Sc4Rh7Ge6 [Im-3m] by r2SCAN -> maximum phonon wavenumber 284 cm-1, average phonon wavenumber 178 cm-1, TD derived from the average phonon frequency 342 K, largest phonon band gap 0 cm-1, ZPE 33.1 meV per atom, specific isochoric heat capacity cv at T = 298 K 0.297 J/(g K)
KDyS2 [R-3m] by r2SCAN+rVV10 -> maximum phonon wavenumber 304 cm-1, highest zone-centre LO frequency 304 cm-1, average phonon wavenumber 173 cm-1, TD derived from the average phonon frequency 332 K, largest phonon band gap 0 cm-1, ZPE 32.2 meV per atom
Y3Al2 [P42/mnm] by r2SCAN -> maximum phonon wavenumber 299 cm-1, average phonon wavenumber 155 cm-1, TD derived from the average phonon frequency 298 K, largest phonon band gap 42 cm-1, ZPE 28.9 meV per atom, specific isochoric heat capacity cv at T = 298 K 0.369 J/(g K)
orthorhombic intermetallic Pd2Zn [Pnma, #62] by r2SCAN -> maximum phonon wavenumber 237 cm-1, average phonon wavenumber 144 cm-1, TD derived from the average phonon frequency 277 K, largest phonon band gap 0 cm-1, ZPE 26.8 meV per atom, specific isochoric heat capacity cv at T = 298 K 0.257 J/(g K)
monoclinic K3TbP2O8 [P21/m, #11] by r2SCAN -> maximum phonon wavenumber 1130 cm-1, highest zone-centre LO frequency 1130 cm-1, average phonon wavenumber 407 cm-1, TD derived from the average phonon frequency 781 K, largest phonon band gap 318 cm-1, ZPE 75.7 meV per atom
soddyite (U2SiO8·2H2O) by r2SCAN -> maximum phonon wavenumber 3680 cm-1, highest zone-centre LO frequency 3680 cm-1, average phonon wavenumber 687 cm-1, TD derived from the average phonon frequency 1319 K, largest phonon band gap 2007 cm-1, ZPE 127.8 meV per atom
trigonal MoCl3 (molybdenum chloride) [P-31c, #163] by r2SCAN+U+rVV10 -> maximum phonon wavenumber 344 cm-1, average phonon wavenumber 195 cm-1, TD derived from the average phonon frequency 375 K, largest phonon band gap 89 cm-1, ZPE 36.3 meV per atom, specific isochoric heat capacity cv at T = 298 K 0.452 J/(g K)
orthorhombic NbNiP (niobium nickel phosphide) [Pnma, #62] by r2SCAN (remark: may be too low, without LO-TO splitting) -> maximum phonon wavenumber 409 cm-1
cubic Ti7VN8 (titanium vanadium nitride) [Fm-3m, #225] by r2SCAN -> maximum phonon wavenumber 607 cm-1, average phonon wavenumber 393 cm-1, TD derived from the average phonon frequency 754 K, largest phonon band gap 180 cm-1, ZPE 73.1 meV per atom, specific isochoric heat capacity cv at T = 298 K 0.588 J/(g K)
orthorhombic K5Li2EuF10 (potassium lithium europium fluoride) [Pnma, #62] by r2SCAN -> maximum phonon wavenumber 618 cm-1, highest zone-centre LO frequency 617 cm-1, average phonon wavenumber 231 cm-1, TD derived from the average phonon frequency 443 K, largest phonon band gap 66 cm-1, ZPE 43.0 meV per atom
triclinic PbBiVO5 (lead bismuth vanadium oxide) [P-1, #2] by r2SCAN -> maximum phonon wavenumber 896 cm-1, highest zone-centre LO frequency 896 cm-1, average phonon wavenumber 311 cm-1, TD derived from the average phonon frequency 597 K, largest phonon band gap 185 cm-1, ZPE 57.9 meV per atom
KEuPS4 [Pnma] by r2SCAN+rVV10 (remark: has imaginary modes) -> maximum phonon wavenumber 593 cm-1, highest zone-centre LO frequency 592 cm-1
orthorhombic CaAgO2 (calcium silver oxide) [Cmmm, #65] by r2SCAN (remark: has imaginary modes; may be too low, without LO-TO splitting) -> maximum phonon wavenumber 470 cm-1
orthorhombic Sr2CaTe3 (strontium calcium telluride) [Immm, #71] by r2SCAN+rVV10 -> maximum phonon wavenumber 199 cm-1, highest zone-centre LO frequency 199 cm-1, average phonon wavenumber 106 cm-1, TD derived from the average phonon frequency 204 K, largest phonon band gap 0 cm-1, ZPE 19.8 meV per atom
orthorhombic Sr2PbO4 (strontium lead oxide) [Pbam, #55] by r2SCAN -> maximum phonon wavenumber 557 cm-1, highest zone-centre LO frequency 557 cm-1, average phonon wavenumber 263 cm-1, TD derived from the average phonon frequency 504 K, largest phonon band gap 0 cm-1, ZPE 48.8 meV per atom
K3V(O2)4 [I-42m] by r2SCAN -> maximum phonon wavenumber 965 cm-1, average phonon wavenumber 334 cm-1, TD derived from the average phonon frequency 641 K, largest phonon band gap 282 cm-1, ZPE 62.2 meV per atom, specific isochoric heat capacity cv at T = 298 K 0.792 J/(g K)
monoclinic ordered AgInTe1.5S0.5 [C2, #5] by r2SCAN+rVV10 -> maximum phonon wavenumber 310 cm-1, highest zone-centre LO frequency 310 cm-1, average phonon wavenumber 119 cm-1, TD derived from the average phonon frequency 227 K, largest phonon band gap 44 cm-1, ZPE 22.1 meV per atom
anti-Ruddlesden-Popper Ca4Sb2O by r2SCAN+rVV10 -> maximum phonon wavenumber 431 cm-1, highest zone-centre LO frequency 400 cm-1, average phonon wavenumber 175 cm-1, TD derived from the average phonon frequency 335 K, largest phonon band gap 12 cm-1, ZPE 32.5 meV per atom
monoclinic SrTaF7 (strontium tantalum fluoride) [P21/m, #11] by r2SCAN -> maximum phonon wavenumber 664 cm-1, highest zone-centre LO frequency 664 cm-1, average phonon wavenumber 288 cm-1, TD derived from the average phonon frequency 553 K, largest phonon band gap 43 cm-1, ZPE 53.6 meV per atom
rhombohedral Sr3IrO6 (strontium iridium oxide) [R-3, #148] by r2SCAN -> maximum phonon wavenumber 703 cm-1, average phonon wavenumber 305 cm-1, TD derived from the average phonon frequency 585 K, largest phonon band gap 80 cm-1, ZPE 56.7 meV per atom, specific isochoric heat capacity cv at T = 298 K 0.368 J/(g K)
orthorhombic Cu3ScO6 (copper scandium oxide) [Cmmm, #65] by r2SCAN (remark: may be too low, without LO-TO splitting) -> maximum phonon wavenumber 739 cm-1
hexagonal intermetallic PrNiIn [P-62m, #189] by r2SCAN -> maximum phonon wavenumber 197 cm-1, average phonon wavenumber 108 cm-1, TD derived from the average phonon frequency 207 K, largest phonon band gap 25 cm-1, ZPE 20.0 meV per atom, specific isochoric heat capacity cv at T = 298 K 0.232 J/(g K)
monoclinic SnRb2SbH [P21/m, #11] by r2SCAN+rVV10 -> maximum phonon wavenumber 1480 cm-1, highest zone-centre LO frequency 1479 cm-1, average phonon wavenumber 235 cm-1, TD derived from the average phonon frequency 451 K, largest phonon band gap 753 cm-1, ZPE 43.7 meV per atom
orthorhombic ZnNa2Si2O6 [Fdd2, #43] by r2SCAN -> maximum phonon wavenumber 1093 cm-1, highest zone-centre LO frequency 1093 cm-1, average phonon wavenumber 431 cm-1, TD derived from the average phonon frequency 828 K, largest phonon band gap 199 cm-1, ZPE 80.2 meV per atom
CsDyS2 [R-3m] by r2SCAN+rVV10 -> maximum phonon wavenumber 293 cm-1, highest zone-centre LO frequency 293 cm-1, average phonon wavenumber 153 cm-1, TD derived from the average phonon frequency 294 K, largest phonon band gap 33 cm-1, ZPE 28.5 meV per atom
NiBi3 [Pnma] by r2SCAN+rVV10 -> maximum phonon wavenumber 209 cm-1, average phonon wavenumber 88 cm-1, TD derived from the average phonon frequency 168 K, largest phonon band gap 33 cm-1, ZPE 16.3 meV per atom, specific isochoric heat capacity cv at T = 298 K 0.143 J/(g K) [experiment: Debye temperature 127.8 K (orthorhombic, ceramic, calorimetric, low-temperature specific heat fit)]
monoclinic NiAu2(NH3)2(CN)4 [C2/c, #15] by r2SCAN+rVV10 -> maximum phonon wavenumber 3559 cm-1, average phonon wavenumber 886 cm-1, TD derived from the average phonon frequency 1699 K, largest phonon band gap 1198 cm-1, ZPE 164.7 meV per atom, specific isochoric heat capacity cv at T = 298 K 0.482 J/(g K)
V3CP [Cmcm] by r2SCAN -> maximum phonon wavenumber 752 cm-1, average phonon wavenumber 341 cm-1, TD derived from the average phonon frequency 655 K, largest phonon band gap 109 cm-1, ZPE 63.5 meV per atom, specific isochoric heat capacity cv at T = 298 K 0.501 J/(g K)
tetragonal NaAgF4 (sodium silver fluoride) [I4/mcm, #140] by r2SCAN -> maximum phonon wavenumber 625 cm-1, highest zone-centre LO frequency 621 cm-1, average phonon wavenumber 257 cm-1, TD derived from the average phonon frequency 493 K, largest phonon band gap 162 cm-1, ZPE 47.8 meV per atom
monoclinic intermetallic TiW [P21/m, #11] by r2SCAN -> maximum phonon wavenumber 285 cm-1, average phonon wavenumber 172 cm-1, TD derived from the average phonon frequency 330 K, largest phonon band gap 0 cm-1, ZPE 32.0 meV per atom, specific isochoric heat capacity cv at T = 298 K 0.202 J/(g K)
monoclinic ZrSeS [P21/m, #11] by r2SCAN+rVV10 -> maximum phonon wavenumber 332 cm-1, highest zone-centre LO frequency 328 cm-1, average phonon wavenumber 184 cm-1, TD derived from the average phonon frequency 352 K, largest phonon band gap 0 cm-1, ZPE 34.2 meV per atom
Ba2SrGa2As4 [C2/m] by r2SCAN+rVV10 (remark: may be too low, without LO-TO splitting) -> maximum phonon wavenumber 259 cm-1